First-principles data

With DFT (PBE), we obtain for Li2MnTa3O8 (R3m) (+3% uniaxial strain along [0001], other dimensions held) a magnetic moment per atom of 0.33 μB per atom. Calculations on Ga2Al3As5 (R3m, No. 160) (under biaxial strain of -3% in the (10-10) plane) with DFT (PBE) yield an electron band mass of 0.08 m_0. With DFT (PBE), we obtain for Si3P4 (P6_3, No. 173) an isotropic aggregate VS of 3.852 km/s and a Debye characteristic temperature from elastic data of 459.3 K. With DFT (r2SCAN), we obtain for fluorite-type SiO2 a total energy with respect to the P41212 structure of 1337 meV/atom. Calculations on GeInSbS4 (R3m) with r²SCAN+rVV10 (remark: doubtful: the gap is so narrow that the bands may be inverted) yield an electron band mass of 0.21 m_0. Calculations on In2PAs (P-4m2) (+1% uniaxial strain along [001]) with DFT-LDA yield an elastic strain energy of 0.436 meV/atom and an axial stress under uniaxial loading (tensile positive) of 0.541 GPa. Calculations on β-Si3N4 (P6_3/m, No. 176) (relaxed from P63) with DFT (PBE) yield a total energy with respect to the P31c structure of -0.25 meV/atom. Calculations on MnFePtNi (Pmmm, No. 47) (under biaxial strain of +1% in the (001) plane) with DFT (PBE) yield an a of 3.695 Å, a b-axis length of 3.816 Å, a c lattice constant of 3.744 Å, a theoretical density of 11.47 g/cm3, a mean nearest-neighbour distance of 2.630 Å and a shortest Ni–X distance (X in the first shell) of 2.630 Å. With rSCAN, we obtain for Ti2CN (P4/mmm, No. 123) a D(EF) of 0.291 states/eV per atom and a ⟨vF⟩ of 6.564 10⁵ m/s. Calculations on PtFe3 (P4/mmm, No. 123) (cell parameters taken from MnFe3) with DFT (PBE) yield a ⟨vF⟩ of 2.796 10⁵ m/s, a spin polarisation near the Fermi level of -55.09 % and a largest atomic spin magnetic moment of 2.663 Bohr magnetons. Experimentally, unstrained PtFe3 (Pm-3m) has an ordered moment of 2.7 μB (for Fe). With SevenNet-0 (machine-learned potential), we obtain for GaAlN2O8 (C2, No. 5) (under biaxial strain of +0.8% in the (001) plane) a volume per atom of 11.4 A^3/atom. Calculations on BiSbS3 (R3m, No. 160) with SevenNet-l3i5+D3(BJ) (machine-learned potential) yield a formation energy of -0.41 eV/atom. With mBJ, we obtain for t-ZrO2 an electron band mass of 0.98 m_0. With GW (G₀W₀@PBE), we obtain for MgGeN2 (P3m1, No. 156) (at 12 GPa) a theoretical energy gap of 1.90 eV. Experiment gives MgGeN2 (Pna21) a band gap of 4.28 eV (film, optical transmittance). With hybrid DFT (HSE06), we obtain for Al3B5N8 (Pm) a theoretical energy gap of 3.57 eV. With revPBE+D3(BJ), we obtain for ZnTe (under biaxial strain of -1.2% in the (001) plane) (remark: without LO-TO splitting) a highest phonon wavenumber at q = 0 (without LO–TO splitting) of 195 cm^-1. In experiments on unstrained ZnTe (zinc blende, F-43m), the highest zone-centre phonon is 177 cm⁻¹ (single crystal, 300 K, off-resonance Raman). Calculations on NaTi2V6O13 (P1, No. 1) with PBE+U yield a formation energy of -2.70 eV/atom. With DFT (r2SCAN), we obtain for a two-dimensional crystal of SnSSe (remark: doubtful) an electron band mass of 0.35 m_0. With DFT (PBE), we obtain for BaRhAgAs2 (I-4m2) a density of states within about 0.2 eV of the Fermi energy of 0.735 states/eV per atom. With SevenNet-l3i5 (machine-learned potential), we obtain for Cd2SeTe (P3m1, No. 156) a volume per atom of 33.2 A^3/atom. With DFT (r2SCAN), we obtain for Nd2CuO4 (I4/mmm) (-0.75% biaxial strain in the (001) plane) a theoretical energy gap of 0.00 eV. With DFT (PBEsol), we obtain for In4PSb3 (P3m1, No. 156) (under biaxial strain of -1.6% in the (0001) plane) a volume per atom of 31.5 A^3/atom. Calculations on Sr3Ti2HfO9 (P4/mmm, No. 123) (under biaxial strain of +0.75% in the (001) plane) with DFT (PBE) yield an elastic strain energy of 1.450 meV/atom and an average in-plane normal stress (+ tensile, − compressive) of 2.610 GPa. Calculations on CoTi (Pm-3m) (on the lattice of CoGa) with DFT (PBE) yield a magnetic moment per atom of 0.32 μB per atom. With HSE06@PBE, we obtain for Zn3SSe2 (P3m1) a theoretical energy gap of 2.25 eV. With DFT (PBE), we obtain for ScPb2TaO6 (Pmm2) (+2% uniaxial strain along [001]) an a of 4.027 Å, a b-axis length of 8.156 Å, a c lattice constant of 4.366 Å, a theoretical density of 8.526 g/cm3, a mean nearest-neighbour distance of 2.055 Å and a shortest Sc–X distance (X in the first shell) of 2.004 Å. Calculations on CoNiGeSi (Pmm2, No. 25) (-0.75% uniaxial deformation along [100]) with DFT (PBEsol) yield an a of 2.908 Å, a b-axis length of 3.385 Å, a c lattice constant of 14.38 Å, a theoretical density of 7.680 g/cm3, a mean nearest-neighbour distance of 2.343 Å and a shortest Ge–X distance (X in the first shell) of 2.375 Å. Calculations on AlSb (-0.8% uniaxial deformation along [110]) with DFT (PBE) (remark: without LO-TO splitting) yield a highest phonon wavenumber at q = 0 (without LO–TO splitting) of 307 cm^-1. Measurements on unstrained AlSb (F-43m) find a highest zone-centre phonon of 319 cm⁻¹ (infrared reststrahlen reflectivity). With GW (G₀W₀@PBE), we obtain for AlGa3O6 (R3, No. 146) (under biaxial strain of +3% in the (0001) plane) a theoretical energy gap of 4.13 eV. In the lab, Al0.5Ga1.5O3 (alloy, monoclinic beta, C2/m) shows a band gap of 5.15 eV (film, XPS energy loss onset). With DFT (PBE), we obtain for Sr2OBr2 (Cmmm, No. 65) a theoretical energy gap of 3.21 eV. Calculations on RuNi (P3m1) with DFT (PBEsol) yield a formation energy of 0.13 eV/atom. With DFT (r2SCAN), we obtain for Cu3NbS4 (P-43m, No. 215) (cell parameters taken from Cu3VS4) an electron band mass of 1.16 m_0.